Compound & Symmetry & Method & Atomic volume [Å^3/atom] & measured \\
\hline
Ba2LiAg3In2Ge2 & Pmm2 & PET-OMat-S (machine-learned potential) & 25.8 & - \\
Ag2CuSnSe4 & I-42m & r2SCAN+D3(BJ) & 24.9 & - \\
As1 Cl1 Se1 & P6$_3$mc & r2SCAN+D3(BJ) & 24.0 & - \\
HfP2O6Cl2 & P-3m1 & rev-vdW-DF2 & 15.9 & - \\
Pd4 Pt5 & Immm & DFT-PBEsol & 14.8 & - \\
Sc2In2Ga3N7 & Cm & DFT-r2SCAN & 11.0 & - \\
Ti8Al3Ga3 & C2/m & SevenNet-0 (machine-learned potential) & 16.5 & - \\
uranium oxysulfide (UOS) & P4/nmm & MACE-MPA-0 (machine-learned potential) & 16.1 & volume = 16.43 Å³/atom (100 K, diffraction) \\
Au2 Bi1 In1 Sn1 & C2/m & DFT-PBEsol & 24.6 & - \\
S1 Te1 W1 & R3m & rVV10 & 22.5 & - \\
Cd2 Hg2 Mg1 S5 & Imm2 & MACE-MPA-0 (machine-learned potential) & 26.0 & - \\
Ge3Se2O4 & P1 & DFT-r2SCAN & 17.8 & - \\
Al1 Co3 Sc2 & P6$_3$/mmc & DFT-PBEsol & 13.7 & - \\
Au3 La2 Ni3 Pd1 & Cm & DFT-HSE06 & 18.0 & - \\
Ir3B2 & Fdd2 & MACE-MPA-0 (machine-learned potential) & 12.0 & - \\
Mg2GeO4 & P-3m1 & DFT (LDA) & 10.7 & Mg2GeO4 (Fd-3m): volume = 10.01 Å³/atom (diffraction) \\
Ti1 Zn4 Zr5 & P4/mmm & r2SCAN+rVV10 & 18.6 & - \\
Ga1 Ge1 Sb1 & R-3m & DFT-r2SCAN & 26.9 & - \\
Ag1 As1 Ca1 & P-62m & DFT-r2SCAN & 21.4 & volume = 21.32 Å³/atom (diffraction) \\
TiV2Cr & P4/mmm & PET-OMat-S (machine-learned potential) & 13.8 & - \\
gadolinia (Gd$_2$O$_3$) & C2/m & DFT-PBEsol & 13.9 & Gd2O3 (Ia-3): volume = 15.70 Å³/atom (diffraction) \\
Al2 Ge2 Nd1 & P-3m1 & SevenNet-l3i5 (machine-learned potential) & 22.1 & volume = 21.57 Å³/atom (diffraction) \\
HfZr5N5 & C2/m & DFT-r2SCAN & 13.1 & - \\
Ag4 Cu1 Mg5 & P4/mmm & PET-OMat-S (machine-learned potential) & 17.9 & - \\
P2 Rh2 S1 Se1 & P2$_1$ & PET-OMAD-S+D3(BJ) (machine-learned potential) & 15.0 & - \\
Au2 Nb5 Zr1 & P-4m2 & DFT-PBEsol & 17.7 & - \\
Bi2 Ca1 O4 & R-3m & rev-vdW-DF2 & 18.6 & - \\
Co1 Cu1 Ni1 & P4mm & DFT-r2SCAN & 10.9 & - \\
S8 Si1 Zr3 & P-3m1 & DFT (LDA) & 20.0 & - \\
Mn5 Ta4 V1 & P4/mmm & PET-OMat-S (machine-learned potential) & 13.9 & - \\
FeSi-type RuSi & P213 & DFT-r2SCAN & 13.0 & - \\
CdSe & P42/mnm & GAM & 33.0 & CdSe (P63mc): volume = 28.05 Å³/atom (diffraction) \\